## RbSe₂ (rubidium selenide) [I4/mmm]
GGA-PBEsol results
density of states within about 0.2 eV of the Fermi level: 0.991 states/eV per atom
mean Fermi velocity: 2.902 10⁵ m/s
Drude plasma energy (mean over directions): 2.871 eV
Drude plasma energy (in the basal plane): 1.996 eV
Drude plasma energy (along c): 4.095 eV
resistivity times mean free path, ρλ (mean over directions): 19.98 10⁻¹⁶ Ω m²

## Ba-Cd compound BaCd [Pm3̄m]
PET-OMat-S (machine-learned potential) results
volume: 39.0 Å³ per atom

## cubic diamond (carbon)
PET-MAD-S 1.6 (machine-learned potential) results
mean lattice thermal conductivity at 300 K: 2238 W/(m K)
mean lattice thermal conductivity at 300 K with a single isotope of each element: 3123 W/(m K)
expt.: thermal conductivity = 2000 W/(m K) (diamond)

## Ta₂VNbC₂ (tantalum vanadium niobium carbide) [P3m1]
MACE-MPA-0 (machine-learned potential) results
formation energy: -0.56 eV per atom

## rock-salt tin monosulfide [Fm3̄m]
rev-vdW-DF2 results
formation energy: -0.57 eV per atom
expt.: SnS (Pnma): formation enthalpy = -24 kcal/mol (298 K)

## MgAl2O4 spinel [Fd-3m], -3% uniaxial strain along [001]
PET-OMAD-S (machine-learned potential) results
energy relative to the unstrained cell: 4.019 meV/atom
uniaxial stress, positive in tension: -4.213 GPa

## BaAlGeH [P3m1]
r²SCAN results
remark: doubtful
hole mass (harmonic mean over directions): 0.819 m_e

## L12 In₃Y, 8 GPa
GGA-PBEsol results
electrons' mean free path at 300 K: 12.81 nm

## ordered Ta₀.₅Nb₀.₅Ag [P4/mmm]
GGA-PBEsol results
remark: doubtful
density of states within about 0.2 eV of the Fermi level: 0.917 states/eV per atom

## Mo-Ru-Al compound MoRu₂Al [Fm3̄m]
LDA results
remark: doubtful: the average over energy may be far from the value at the Fermi level itself, and can even change the other way
density of states within about 0.2 eV of the Fermi level: 1.051 states/eV per atom

## Pb₂SnS₃ (lead tin sulfide) [I4/mmm]
MACE-MPA-0 (machine-learned potential) results
volume: 26.5 Å³ per atom

## InB3P4 [P-4m2]
GGA-PBEsol results
lowest optical phonon at the zone centre (negative if imaginary): 67.72 cm⁻¹

## HfMoSi [P3m1]
GGA-PBEsol results
phonon-limited resistivity at 300 K: 41.4 μΩ cm

## ordered Ga₀.₅In₀.₅P [P3m1]
GGA-PBEsol results
elastic Debye temperature: 345.8 K

## cristobalite-type boron arsenate
HSE results
calculated smallest direct gap: 7.153 eV

## KMgSb (potassium magnesium antimonide) [P4/nmm]
GGA-PBEsol results
volume: 31.3 Å³ per atom
expt.: volume = 31.65 Å³/atom (diffraction)